First-principles data

## CaInNO [Pca21], on the lattice of CaGaNO
HSE06 results
calculated smallest direct gap: 2.624 eV

## AgNi4PdSn8 [C2/m], -2% biaxial strain in the (001) plane
PBEsol results
volume: 18.7 Å³ per atom

## Ba2SrHf3O9 [P4/mmm], at 1.5 GPa
r2SCAN results
volume: 14.1 Å³ per atom

## CTe2 [Pbcn], at 0.5 GPa
LDA results
hole mass (harmonic mean over directions): 0.340 m_e

## Co3RuAl4 [Im-3m]
r2SCAN results
density of states within about 0.2 eV of the Fermi level: 0.227 states/eV per atom

## YAl3O6 [R-3]
HSE06 results
formation energy: -3.16 eV per atom

## CoNi5 [Amm2]
HSE06 results
calculated band gap: 0.00 eV

## O5Sb2 [Pbam]
LAK results
remark: doubtful: it includes the strain energy of another functional's geometry
formation energy: -1.54 eV per atom
expt.: O5Sb2 (C2/c): formation enthalpy -971.9 kJ/mol (298 K, Barin thermochemical tables)

## CoNiZr [Cmcm]
r2SCAN results
density: 8.274 g/cm³
mean distance to the nearest neighbour: 2.480 Å
lattice constant a: 3.891 Å
lattice constant b: 8.726 Å
lattice constant c: 4.938 Å
mean distance from the Zr site to its 15 nearest neighbours: 2.902 Å

## ferberite (FeO4W) [P2/c], +2.25% biaxial strain in the (001) plane, other dimensions held
PBEsol results
reflectance at 589 nm: 25.88 %
refractive index at 589 nm: 3.011
extinction coefficient at 589 nm: 0.402
refractive index at 193 nm: 1.653
extinction coefficient at 193 nm: 1.337
expt.: unstrained FeO4W (ferberite, P2/c): refractive index 2.4 (at 671 nm)

## MnP-type ZrTe [Pnma], at 1 GPa
r2SCAN results
volume: 24.5 Å³ per atom
expt.: ZrTe (Pnma) at ambient pressure: volume 24.20 Å³/atom (293 K, diffraction)

## Hf4N [Cmce], at 2.5 GPa
MS-PBEl results
calculated band gap: 0.00 eV

## AuCu6Ni2Sn3 [Imm2], at 20 GPa
r2SCAN results
lattice constant a: 3.743 Å
lattice constant b: 3.743 Å
lattice constant c: 21.84 Å
density: 11.42 g/cm³
mean distance to the nearest neighbour: 2.572 Å
mean distance from the Au site to its 12 nearest neighbours: 2.678 Å

## Cd3MgS6Zn2 [P3m1], -3% biaxial strain in the (11-20) plane
r2SCAN results
hole mass (harmonic mean over directions): 0.598 m_e
energy relative to the unstrained cell: 12.28 meV/atom
mean in-plane stress, positive in tension: -2.597 GPa

## Ir3Ru4 [Imm2]
r2SCAN results
formation energy: 0.00 eV per atom

## Ni2RuSi5Ti [P3m1]
PET-OMat-S (machine-learned potential) results
volume: 14.3 Å³ per atom

## Au3NiZr2 [P4mm]
MACE-MPA-0 (machine-learned potential) results
shear modulus (Hill average): 37.53 GPa
Young's modulus (Hill average): 104.1 GPa
elastic constant C11: 161.5 GPa
elastic constant C12: 150.1 GPa
elastic constant C13: 126.3 GPa
elastic constant C33: 277.6 GPa

## Li2S2SiTe2Zn [C2]
r2SCAN results
volume: 23.5 Å³ per atom

## Ga5OsU [P4/mmm]
PBEsol results
volume: 17.7 Å³ per atom

## AlGa7Se7Te [P3m1]
MACE-MPA-0+D3(BJ) (machine-learned potential) results
bulk modulus: 36 GPa

## C5H8Te3 [C2/c]
LDA results
mean electron effective mass: 0.97 electron masses

## AlCuHg2Te4 [Pmn21], -3% uniaxial strain along [100]
GW (G0W0@HSE06) results
onset of strong absorption (10 per μm): 2.181 eV
reflectance at 589 nm: 32.73 %
refractive index at 589 nm: 3.632
extinction coefficient at 589 nm: 0.376
refractive index at 193 nm: 1.791
extinction coefficient at 193 nm: 2.302

## cubic CsPbCl3 [Pm-3m], +3% uniaxial strain along [110], other dimensions held
r2SCAN results
energy relative to the unstrained cell: 3.261 meV/atom
uniaxial stress, positive in tension: 1.081 GPa

## S2W [P-6m2], at 3 GPa
r2SCAN+D3(BJ) results
hole mass (harmonic mean over directions): 0.783 m_e
expt.: S2W (single-layer 2H, P63/mmc): hole mass 0.45 m_e (monolayer, doped, 85 K, ARPES)